{"compound": "tetragonal PbCdMg₂F₈", "space_group": "I4/mmm", "method": "PBEsol", "hole mass (harmonic mean over directions) [m_e]": 2.562, "highest zone-centre vibration of the computed cell [cm⁻¹]": 419.9}
{"compound": "trigonal Cd₂SeTe(11-20) surface", "space_group": "P3m1", "system": "8.9 Å film", "method": "PET-OMat-S (machine-learned potential)", "surface energy [J/m²]": 0.16}
{"compound": "rhombohedral Sn₅Si₃Ge₂", "space_group": "R3m", "method": "PET-OMat-S (machine-learned potential)", "bulk modulus [GPa]": 45}
{"compound": "monoclinic SnZrN₂Cl₂", "space_group": "C2/m", "system": "2D sheet, 1 layer", "method": "PBE", "ionization potential [eV]": 7.05}
{"compound": "hexagonal VSSe", "space_group": "P6₃mc", "system": "Cl incorporated on the S sublattice (Cl_S), 1 in 8", "method": "LDA", "remark": "doubtful", "net spin moment of the cell [μB]": 1.589}
{"compound": "rhombohedral PbBr₂", "space_group": "R-3m", "system": "2D sheet, 5 layers", "method": "HSE06", "electron affinity [eV]": 4.09}
{"compound": "monoclinic NiP₂SnSe₆", "space_group": "C2", "system": "2D sheet, 1 layer", "method": "rev-vdW-DF2", "mean distance to the nearest neighbour [Å]": 2.351, "height between the outermost atoms [Å]": 3.436, "lattice constant a [Å]": 6.495}
{"compound": "B2 AlPt", "space_group": "Pm-3m", "system": "(110) surface, 13.0 Å film", "method": "PBE", "density of states within about 0.2 eV of the Fermi level [states/eV per atom]": 0.344}
{"compound": "orthorhombic Ga₂InP₂As", "space_group": "Imm2", "method": "PBE+D4", "remark": "doubtful: it includes the strain energy of another functional's geometry", "formation energy [eV per atom]": -0.31}
{"compound": "tetragonal Ru₂NbTi(110) surface", "space_group": "P4/mmm", "system": "8.7 Å film", "method": "PBE", "density of states within about 0.2 eV of the Fermi level [states/eV per atom]": 0.748}
{"compound": "2H-WS2", "space_group": "P63/mmc", "experimental value": "volume = 17.68 Å³/atom (diffraction)", "method": "LDA", "volume [Å³ per atom]": 17.0}
{"compound": "rhombohedral NaCsCl₂(11-20) surface", "space_group": "R-3m", "system": "11.1 Å film", "method": "SCAN", "calculated band gap [eV]": 4.86}
{"compound": "monoclinic GaIn₃Te₂SeS", "space_group": "Cm", "method": "rev-vdW-DF2", "formation energy [eV per atom]": -0.40}
{"compound": "orthorhombic Nb₂O₅(010) surface", "space_group": "Pmmn", "system": "19.3 Å film", "experimental value": "bulk Nb2O5 (orthorhombic, Pbam): band gap = 3.5 eV", "method": "PBE", "calculated smallest direct gap [eV]": 1.899}
{"compound": "tetragonal Nb₂CN(110) surface", "space_group": "P4/mmm", "system": "4.4 Å film", "method": "PBEsol", "surface energy [J/m²]": 1.59}
{"compound": "Hf₃S₂Se₂Te₂", "system": "P incorporated on the Te sublattice (P_Te) in a sheet, 1 in 6", "method": "r²SCAN", "density of states within about 0.4 eV of the Fermi level [states/eV per atom]": 0.099}
{"compound": "monoclinic Y₃Sc₄N₇", "space_group": "C2/m", "system": "neutral Y vacancy (V_Y) (site 1 of 2), 42-atom cell", "method": "r2SCAN+rVV10", "remark": "doubtful: the moment doesn't fit the electron count, so bands are partly filled on this k-mesh", "net spin moment of the cell [μB]": 1.556, "largest spin moment on one atom [μB]": 0.299}
{"compound": "PbSnSSe", "space_group": "R3m", "method": "PBEsol", "volume [Å³ per atom]": 25.9}
{"compound": "trigonal Bi₄SeS", "space_group": "P-3m1", "system": "neutral S vacancy (V_S), 36-atom cell", "method": "vdW-DF2", "density of states within about 0.4 eV of the Fermi level [states/eV per atom]": 0.349}
{"compound": "cubic TaGaBa₂O₆", "space_group": "Fm-3m", "system": "In incorporated on the Ba sublattice (In_Ba), 1 in 8", "method": "r²SCAN", "net spin moment of the cell [μB]": 0.997, "largest spin moment on one atom [μB]": 0.475}
{"compound": "theta-Al₂O₃(100) surface", "system": "11.6 Å film", "experimental value": "Al2O3 (amorphous): electron affinity = 3 eV", "method": "HSE06@PBE", "electron affinity [eV]": 2.22}
{"compound": "zinc blende GaP(110) surface", "space_group": "F-43m", "system": "3.8 Å film", "experimental value": "electron affinity = 3.74 eV ((110) face, photoemission ionisation energy less the band gap)", "method": "HSE06@PBE", "electron affinity [eV]": 3.48}
{"compound": "orthorhombic TaTiGe₂Si₂", "space_group": "F222", "method": "r2SCAN+rVV10", "density of states within about 0.4 eV of the Fermi level [states/eV per atom]": 0.274}
{"compound": "SnSiGe2", "space_group": "R3m", "system": "(11-20) surface, 6.2 Å film, hydrogen-capped", "method": "PBE", "ionization potential [eV]": 4.61}